First-principles data

| Formula | Space group | Case | Method | Remark | Result | measured |
|---|---|---|---|---|---|---|
| Sc<sub>5</sub>N<sub>4</sub> | R-3m | neutral scandium vacancy defect (site 1 of 3), simulation box of 36 atoms | HISS | - | density of states within about 0.4 eV of the Fermi level 0.258 states/eV per atom | - |
| Ti<sub>4</sub>CO(110) surface | I4<sub>1</sub>md | 9.9 Å slab | PBEsol | - | density of states within about 0.2 eV of the Fermi level 1.076 states/eV per atom | - |
| BiTiSe<sub>2</sub> | P-6m2 | neutral bismuth vacancy defect, simulation box of 36 atoms | GAM | doubtful | net spin moment of the cell 6.95 μB | - |
| RuTiBa<sub>2</sub>O<sub>6</sub> | I4/mmm | - | r2SCAN | - | density of states within about 0.4 eV of the Fermi level 0.225 states/eV per atom; spin polarisation near the Fermi level -98.10 %; largest spin moment on one atom 1.249 μB | - |
| Sn4BiAsP | P21/m | - | HSE06 | - | calculated band gap 0.00 eV | - |
| YbCuAs2 | P4/nmm | (100) surface, 7.8 Å film | HSEsol | doubtful: it includes the strain energy of another functional's geometry | surface energy 0.92 J/m² | - |
| GaRhY | Pnma | zinc dopant on a gallium site, substituted fraction x = 1/8 | r2SCAN+SOC | - | density of states within about 0.4 eV of the Fermi level 0.559 states/eV per atom | - |
| SnTi<sub>3</sub>(110) surface | Cmcm | 15.0 Å slab | HSEsol | - | work function 4.65 eV | - |
| L21 Co<sub>2</sub>MnSi | - | - | LDA | - | density of states within about 0.4 eV of the Fermi level 0.529 states/eV per atom; spin polarisation near the Fermi level 20.69 %; largest spin moment on one atom 2.864 μB | ordered moment 3.6 μB (L21, for Mn) |
| corundum (aluminum oxide) | - | iron dopant on an aluminum site, substituted fraction x = 1/16 | PBEsol | doubtful: two programs disagree under PBEsol | net spin moment of the cell 5 μB; largest spin moment on one atom 3.992 μB | - |
| ScPtIn2 | C2/m | - | WC | - | density of states within about 0.4 eV of the Fermi level 0.545 states/eV per atom | - |
| In<sub>2</sub>CuAgSe<sub>4</sub> | I-42m | - | HSEsol | - | calculated band gap 0.50 eV | In2CuAgSe4 (alloy, I-42d): band gap 1.09 eV (film, 300 K, optical transmission) |
| MnLaF<sub>5</sub> | C2/c | scandium dopant on a lanthanum site, substituted fraction x = 1/4 | BEEF-vdW | not the ground state | calculated widest gap near the Fermi level 2.210 eV; calculated gap between filled and empty levels 2.210 eV | - |
| SrZrSe3 | Pnma | (010) surface, 7.9 Å film | r2SCAN | - | ionization potential 5.58 eV | - |
| BeHgS2 | R3m | (11-20) surface, 7.5 Å film | MS-PBEl | doubtful: it includes the strain energy of another functional's geometry | surface energy -0.02 J/m² | - |
| Y2GaSnGe | Cm | - | HSEsol | - | calculated band gap 0.00 eV | - |